Mg2PN3 in Cmc2_1, no. 36 by LAK -> mean atomic volume 10.8 A^3/atom; vs experimental value: volume 10.87 Å³/atom (diffraction)
Co2NiCu3Sn2 in Pm, no. 6, uniaxially strained by +1% along [001] by SevenNet-0 (machine-learned potential) -> mean atomic volume 13.5 A^3/atom
Ta3W3Ti2 in Immm, no. 71, P = 4 GPa by HSE06 -> mean atomic volume 16.5 A^3/atom
AgTeS2 in Pmn2_1, no. 31, P = 3 GPa by r2SCAN -> mean atomic volume 22.8 A^3/atom
La3YAl2O9 in P3m1, no. 156 by HSE06 -> mean atomic volume 13.5 A^3/atom
yttrium orthoaluminate in Pnma, no. 62, ε_biax = -0.5% in the (001) plane by PET-MAD-S 1.6 (machine-learned potential) -> mean atomic volume 10.1 A^3/atom; vs experimental value: unstrained YAlO3 (P63/mmc): volume 12.34 Å³/atom (diffraction)
RePd5 in Cmmm, no. 65, ε_biax = +1.2% in the (001) plane by PBEsol -> mean atomic volume 14.6 A^3/atom
Sc4CoAg3 in P4/mmm, no. 123 by PBEsol -> mean atomic volume 18.1 A^3/atom
carbon ditelluride in P4_2/mnm, no. 136 by rVV10 -> mean atomic volume 35.0 A^3/atom
LiAgIn2Se4 in I-4, no. 82 by HISS -> mean atomic volume 26.9 A^3/atom
MgPbSe2 in C2/m, no. 12 by LDA -> mean atomic volume 24.3 A^3/atom
chalcopyrite magnesium silicon phosphide, uniaxially strained by -3% along [110] by r2SCAN -> mean atomic volume 20.6 A^3/atom; vs experimental value: unstrained MgSiP2 (I-42d): volume 20.65 Å³/atom (diffraction)
Cu2In in I4/mmm, no. 139 by AM05 -> mean atomic volume 14.4 A^3/atom
rorisite (CaFCl) in P4/nmm, no. 129, ε_biax = +2.4% in the (001) plane by r2SCAN -> mean atomic volume 17.4 A^3/atom; vs experimental value: unstrained CaFCl (P4/nmm): volume 17.23 Å³/atom (diffraction)
In5GaSb5As in P3m1, no. 156 by vdW-DF2 -> mean atomic volume 37.7 A^3/atom
Zr2Ta2FeCo in P42_12, no. 90 by PBEsol -> mean atomic volume 16.3 A^3/atom